First-principles data

V<sub>3</sub>B<sub>2</sub> (space group P4/mbm), vanadium-site Sn (Sn<sub>V</sub>) (12-fold site), substitution level 1/18; hybrid DFT (HSE06); near-Fermi-level density of states (DOS, window half-width ≈ 0.4 eV): 0.269 states/eV per atom
Nb<sub>10</sub>Ge<sub>7</sub> (space group P-31m), neutral vacancy on the Nb sublattice (V<sub>Nb</sub>) (site 2 of 3), periodic cell with 34 atoms; hybrid DFT (HSE06); near-Fermi-level density of states (DOS, window half-width ≈ 0.4 eV): 0.425 states/eV per atom
Ca<sub>3</sub>CuIn<sub>3</sub>Si<sub>2</sub> (space group P31m), neutral vacancy on the Si sublattice (V<sub>Si</sub>), periodic cell with 27 atoms; DFT-PBEsol; near-Fermi-level density of states (DOS, window half-width ≈ 0.4 eV): 0.307 states/eV per atom
double perovskite Ba₂CoWO₆; DFT-PBEsol; near-Fermi-level density of states (DOS, window half-width ≈ 0.4 eV): 0.338 states/eV per atom; spin polarization near the Fermi level: -92.14 %; largest on-site spin moment: 2.588 μB [expt.: ordered moment 2 μB (cubic double perovskite, rock-salt ordered, powder, for Co, 2 K, neutron diffraction)]
HfMoZr<sub>4</sub>N<sub>6</sub> (space group Pm); DFT (r2SCAN) (remark: doubtful: the average over energy may be far from the value at the Fermi level itself, and can even change the other way); near-Fermi-level density of states (DOS, window half-width ≈ 0.4 eV): 0.315 states/eV per atom
Zr<sub>3</sub>CAs (space group Cmcm), As-site Al (Al<sub>As</sub>), substitution level 1/6; DFT (r2SCAN); near-Fermi-level density of states (DOS, window half-width ≈ 0.4 eV): 0.474 states/eV per atom
NbTiS<sub>2</sub>Se<sub>2</sub> (space group C2/m); rVV10; near-Fermi-level density of states (DOS, window half-width ≈ 0.4 eV): 0.503 states/eV per atom
Sr4AuZn3 (space group Pmm2); HSE03; near-Fermi-level density of states (DOS, window half-width ≈ 0.4 eV): 0.706 states/eV per atom
W<sub>5</sub>Mo<sub>3</sub> (space group Pmm2), neutral O at an interstitial site (O<sub>i</sub>), periodic cell with 32 atoms; DFT-PBEsol (remark: doubtful: the cell isn't fully relaxed); near-Fermi-level density of states (DOS, window half-width ≈ 0.4 eV): 0.559 states/eV per atom
Ru<sub>2</sub>B<sub>3</sub> (space group P6<sub>3</sub>/mmc); optB88-vdW; near-Fermi-level density of states (DOS, window half-width ≈ 0.4 eV): 0.211 states/eV per atom
Mg<sub>2</sub>PdGa<sub>3</sub> (space group P6<sub>3</sub>/mmc); HSE03; near-Fermi-level density of states (DOS, window half-width ≈ 0.4 eV): 0.244 states/eV per atom
TaCuGa<sub>2</sub> (space group P4/mmm), Ga-site Hg (Hg<sub>Ga</sub>), substitution level 1/16; hybrid DFT (HSE06); near-Fermi-level density of states (DOS, window half-width ≈ 0.4 eV): 0.181 states/eV per atom